Q: What does DFT-r2SCAN give for ZnPdY (space group Pnma, #62) (after r2SCAN structural relaxation, unit cell with b < a < c)?
A: The average carrier speed at the Fermi level is 5.49 ×10⁵ m/s.

Task: estimate the DFT-r2SCAN result for LiIr (space group P-6m2).
Answer: unit cell dimension a 2.649 Å and lattice parameter c 4.365 Å
Measurements on it find a = 2.649, c = 4.397 Å (diffraction).

Task: estimate the transition-state theory with Eckart tunneling on PBE0-D3(BJ)//ωB97X-D3(BJ) result for the gas-phase reaction Al(CH3)3 + SiH(OSiH3)3 → Al(Si(OSiH3)3)(CH3)2 + CH4 (second reactant: a molecular model of a hydride; surface modeled: silica) (remark: not checked against measurements).
Answer: base-10 logarithm of the limiting high-pressure rate constant k_∞ in cm³ molecule⁻¹ s⁻¹ at 100 °C -30.5, base-10 logarithm of the limiting high-pressure rate constant k_∞ in cm³ molecule⁻¹ s⁻¹ at 200 °C -27.2, base-10 logarithm of the limiting high-pressure rate constant k_∞ in cm³ molecule⁻¹ s⁻¹ at 300 °C -25.0 and base-10 logarithm of the limiting high-pressure rate constant k_∞ in cm³ molecule⁻¹ s⁻¹ at 400 °C -23.4

Q: What does BEEF-vdW on rescaled rev-vdW-DF2 geometries give for subsurface interstitial N under the Al-terminated θ-CuAl2(001) surface (1.4 N atoms/nm², most stable site 2.15 to 5 Å deep) (remark: the same calculation in rev-vdW-DF2 missed its lab check on pure metals)?
A: The N absorption energy E_abs referenced to gas-phase NH3 − 3/2 H2 (negative values are exothermic) is 0.00 eV and the energy relative to the adsorbed state N* is 0.50 eV.

Q: What does r2SCAN+rVV10 give for the etch step *RuO3 + *Cl → RuO3Cl(g) (the Ru is an adatom, and takes Cl from the terrace) on (0001) surface of ruthenium carrying 6.0 Cl per nm² on the terrace (periodic surface cell, 1.01 nm² in area) (remark: the saddle may be that of another motion)?
A: The QTAIM charge of the reacting Cl atom in the transition state is -0.48 e.

Q: What does DFT-HSE06 give for O on N's site in β-Si3N4 (space group P63/m) (on the N site with 3 Si neighbours at a mean 1.73 Å, net spin 1 μB at charge 0 and 0 μB at charge -1) (remark: one charge is never the lowest (negative U); such values missed their lab check)?
A: The ΔE_rel at q = 0, initial geometry q = -1 is 1.25 eV, the HR factor, q = 0, starting at the q = -1 geometry is 24, the accepting-mode phonon energy ħΩ for charge state 0, along the 0/-1 configuration coordinate is 47 meV, the ΔE_rel at q = -1, initial geometry q = 0 is 1.29 eV, the HR factor, q = -1, starting at the q = 0 geometry is 24 and the accepting-mode phonon energy ħΩ for charge state -1, along the 0/-1 configuration coordinate is 48 meV.

Task: estimate the r2SCAN+rVV10 result for polar orthorhombic (Pca21) ZrO2 with Y on 6.25% of the cation sites and compensating vacancies on 1.56% of the O sites ((001) film, -1% epitaxial strain, one Zr30Y2O63 SQS supercell) (remark: not checked against measurements).
Answer: mean static dielectric constant at fixed strain 24.5, static dielectric constant normal to the film at fixed strain 27.9, average ion-clamped dielectric constant ε_∞ 4.97, ε_aa(0) at fixed strain, a being the long axis 20.5, static dielectric constant along b at fixed strain 25.0 and clamped static relative permittivity along the polar axis c 27.9

Q: What does B2GP-PLYP-D3(BJ)//ωB97X-D3(BJ) give for dissociative ionization of gas-phase ZrOI2 by electron impact to give ZrI2⁺ + O + 2e⁻ (remark: not checked against measurements)?
A: The thermochemical threshold E_th(0 K) is 14.67 eV.

Q: What does r2SCAN-D4/SMD//B3LYP-D4 with no outer waters give for the aqueous equilibrium [Hf(OH)4(H2O)2] + CH4N2O ⇌ [Hf(CH4N2O)(OH)4(H2O)] + H2O (ligand, in any protonation state: urea) (remark: not checked against measurements, and ωB97M-V/SMD's mean absolute error on binding constants is 8.1 log units)?
A: The common logarithm of the reaction equilibrium constant at 25 °C is 1.7.

Task: estimate the DFT-HSE06 result for an added F atom (bonded to 1 C at 1.43 Å; 0.6 Å into the amorphous SiO2 from the interface at the C face (000-1) of 4H-SiC) at a C dangling bond (backed by three Si) with added F (charge -2; 0.1 Å into the 4H-SiC from the interface at the C face (000-1) of 4H-SiC) in a stack of SiO2/4H-SiC (polar faces, model 3) (remark: one small model of the interface).
Answer: ground-state F partial charge from intrinsic atomic orbitals -0.32 e

Q: What does HSE06-D3(BJ)//r2SCAN+rVV10 give for the reaction SiH3CH3(g) → SiH2CH3* + H* (dissociative adsorption; SiH2CH3 goes to the Ge atom and H to the Si atom) at the two atoms of one dimer (bare Si and bare Ge) on clean Si0.75Ge0.25(001)-(2×1) surface of a layer commensurate with the silicon lattice (−1.0% in-plane strain) (slab model with a 2.36 nm² lateral cell) (remark: r2SCAN+rVV10 missed its lab check on barriers; one random arrangement of the alloy)?
A: The surface reaction barrier from the adsorbed reactant, E_act is 0.56 eV, the transition-state energy relative to the separated reactants is -0.22 eV, the reverse barrier is 1.86 eV and the overall activation energy, largest rise from any state to a later one is 0.56 eV.

Q: What does r2SCAN-D4/SMD//B3LYP-D4 with 12 explicit outer waters give for the aqueous half-reaction [V(OH)(H2O)5]²⁺ + e⁻ ⇌ [V(OH)(H2O)5]⁺ (remark: the method's mean absolute error on like measurements is 0.30 V)?
A: The standard electrode potential vs SHE is -0.67 V.